Calculated properties

According to PBEsol, Li2CdSnTe3Se (Cm) (remark: without LO-TO splitting) has a highest Γ-point phonon frequency of 366 cm-1.
At the HSE06 level, NiAs-type IrSn (pressure: 6 GPa) shows a density of states within about 0.2 eV of the Fermi energy of 0.278 states/eV per atom and an average electron speed at the Fermi level of 10.84 10⁵ m/s.
According to PBEsol+D3, CsRbPb2Cl6 (Pmn2_1) has a harmonic average of the effective mass of holes over crystal directions of 1.737 m_0.
According to PBEsol, CrMn2Ga (Fm-3m) (+2.4% biaxial strain parallel to (001), zero out-of-plane strain) (remark: doubtful) has a net magnetization of 0.25 Bohr magnetons per atom.
At the r²SCAN+D3(BJ)-ATM level, SrCaSn2N4 (P4mm) shows an effective mass of electrons of 0.25 m_0.
At the PBEsol on HSE06 bands + SOC level, tetragonal PbTiO3 (P4mm) (-3.6% uniaxial strain along [100]) shows a hole mobility μh at 300 K (averaged over directions) of 55.30 cm² V⁻¹ s⁻¹, a longitudinal hole mobility μh (along the stress, T = 300 K) of 65.13 cm² V⁻¹ s⁻¹ and a mean transverse hole mobility μh (⊥ loading axis, T = 300 K) of 50.38 cm² V⁻¹ s⁻¹.
At the HISS level, LiAgGa2S4 (I-42m) shows a calculated electronic band gap of 3.18 eV.
According to r2SCAN, Sb3Al3N2As4 (P3m1) has a density of states within about 0.4 eV of the Fermi energy of 0.327 states/eV per atom.
According to PBEsol, zinc orthotitanate (Zn2TiO4) (Imma) has a lowest q = 0 optical phonon frequency ν_opt (minus sign if imaginary) of -34.41 cm-1.
According to GW (G0W0 from HSE06), In2Al3N5 (R3m) (pressure: 20 GPa) has a calculated minimum direct band gap of 2.788 eV.
At the r2SCAN level, PbGeSi (C2/m) (keeping the SnGeSi lattice) shows a density of states within about 0.2 eV of the Fermi energy of 0.073 states/eV per atom.
According to LDA, niobium ditelluride (NbTe2) (P6_3/mmc) has a density of states within about 0.4 eV of the Fermi energy of 0.668 states/eV per atom.
According to r2SCAN, SrPdH6 (R-3m) has a cell volume per atom of 10.4 A^3/atom.
At the PBEsol level, double perovskite cesium sodium yttrium chloride shows a cell volume per atom of 30.3 A^3/atom. In the lab, it shows a volume of 30.97 Å³/atom (diffraction).
At the PBEsol level, B2 TiRu shows a compression modulus of 235 GPa.
At the vdW-DF3-opt2 level, CsLi2RhCl6 (R-3) shows a formation energy from the elements of -1.59 eV per atom.
At the MACE-MPA-0 (machine-learned potential) level, Mg3ScGaO6 (R3m) shows a stiffness matrix element C44 of 55.91 GPa, a νH of 0.325, a longitudinal acoustic velocity (polycrystalline average) of 7.725 km/s, a S-wave velocity of the polycrystalline material of 3.931 km/s and a θD from the mean sound velocity of 574.4 K.
At the PBEsol level, Hf3NbCN3 (P3m1) (on the lattice of Hf3ZrCN3) shows a phonon-induced electrical resistivity parallel to the basal plane at 300 K of 87.34 μΩ·cm, a phonon contribution to the c-axis resistivity at 300 K of 32.47 μΩ·cm, a λep of 0.510 and a conduction-electron mean free path at 300 K of 4.818 nm.
At the SCAN+rVV10 level, TiPd7 (Fm-3m) (ε_biax = -1.5% in the (001) plane) shows a density of states within about 0.2 eV of the Fermi energy of 1.020 states/eV per atom.
At the r²SCAN+D3(BJ)-ATM level, CsLuSe2 (P63/mmc) shows a calculated electronic band gap of 2.20 eV.
According to HSE06, ScAu2NiB (P4/mmm) (remark: without LO-TO splitting) has a highest Γ-point phonon frequency of 493 cm-1.
At the PBEsol level, Co9CuPd2 (Immm) shows a density of states within about 0.4 eV of the Fermi energy of 1.100 states/eV per atom, a DOS spin polarization near EF of -70.27 %, a Hill-averaged shear modulus GH of 99.75 GPa, a Young's modulus E in the Hill approximation of 260.3 GPa, a highest phonon frequency at q = 0 for the cell used in the calculation of 266.3 cm-1 and a maximum spin magnetic moment on a single atom of 1.751 Bohr magnetons.
According to r2SCAN, PdCuS2 (Pmna) has a formation energy from the elements of -0.37 eV per atom.
At the HSE06 level, InGa2BSb4 (R3m) shows a cell volume per atom of 27.5 A^3/atom.
According to PET-OMAD-S (machine-learned potential), Ir4NiSi2 (R-3m) (ε_biax = +1.5% in the (0001) plane) has a ΔE vs. the undeformed cell of 8.162 meV per atom and a half-trace of the in-plane stress tensor (compression negative) of 6.423 GPa.
At the r²SCAN+SOC level, BaCu2Ga (C2/m) shows a cell volume per atom of 22.4 A^3/atom.
According to LDA, RbLi2H3 (Immm) (remark: doubtful: it includes the strain energy of another functional's geometry) has a formation energy from the elements of -0.42 eV per atom.
At the HSE06 level, ZrRu4Ga3 (P4/mmm) (remark: without LO-TO splitting) shows a highest Γ-point phonon frequency of 261 cm-1.
At the r²SCAN+D3(BJ) level, Hf2SnSe6 (P-3m1) (ε_biax = +1.5% in the (0001) plane) shows a calculated minimum direct band gap of 1.445 eV.
According to PBEsol, NiAs-type IrSb (+3.6% uniaxial deformation along [1-100]) has a lattice parameter a of 4.104 Å, a c-axis lattice parameter of 5.502 Å, a ρ of 13.39 g/cm^3, an avg. NN distance rNN of 2.706 Å, a shortest center-to-vertex distance in the Ir coordination polyhedron of 2.706 Å and a longest Ir bond length in the first coordination shell of 2.751 Å. When unstrained IrSb (NiAs type, P63/mmc) is measured, a = 3.978, c = 5.521 Å (298 K).
At the PBEsol level, Ca4BiS2I (I4/mmm) shows a harmonic average of the effective mass of holes over crystal directions of 0.345 m_0, a Hill-averaged shear modulus GH of 27.28 GPa, a Young's modulus E in the Hill approximation of 67.40 GPa, a stiffness matrix element C11 of 102.0 GPa and a stiffness matrix element C12 of 15.05 GPa.
At the PET-OMAD-S (machine-learned potential) level, ZrVCu2Ge4 (P4mm) shows a formation energy from the elements of -0.36 eV per atom.